PET-OMAD-S (machine-learned potential) run on In4N2AsSb in Pmm2 finished: isotropic shear modulus μ (Hill approximation) = 21.99 GPa, isotropic Young's modulus in the Voigt–Reuss–Hill (VRH) scheme = 60.10 GPa, ν (Hill average) = 0.366, v_L (polycrystal) = 4.051 km/s, transverse acoustic velocity v_T in polycrystalline form = 1.861 km/s, Θ_D (elastic) = 221.6 K
SevenNet-0 (machine-learned potential) run on TiLiAu in I4mm (remark: not the ground state) finished: isotropic shear modulus μ (Hill approximation) = 11.94 GPa, isotropic Young's modulus in the Voigt–Reuss–Hill (VRH) scheme = 34.07 GPa, second-order elastic constant C11 = 102.2 GPa, second-order elastic constant C12 = 101.5 GPa, second-order elastic constant C13 = 68.16 GPa, second-order elastic constant C33 = 72.25 GPa
PBEsol run on CdZn2S3 in P3m1 finished: isotropic shear modulus μ (Hill approximation) = 26.36 GPa, isotropic Young's modulus in the Voigt–Reuss–Hill (VRH) scheme = 70.33 GPa, second-order elastic constant C11 = 109.9 GPa, second-order elastic constant C12 = 49.87 GPa, second-order elastic constant C13 = 46.60 GPa
SevenNet-0 (machine-learned potential) run on HfTi4N5 in I4/mmm finished: isotropic shear modulus μ (Hill approximation) = 129.2 GPa, isotropic Young's modulus in the Voigt–Reuss–Hill (VRH) scheme = 338.6 GPa, second-order elastic constant C11 = 476.8 GPa, second-order elastic constant C12 = 304.2 GPa, second-order elastic constant C13 = 134.4 GPa, second-order elastic constant C33 = 575.6 GPa [measured: Ti0.8Hf0.2N (alloy, Fm-3m): Young's modulus 447 GPa (film, Berkovich nanoindentation)]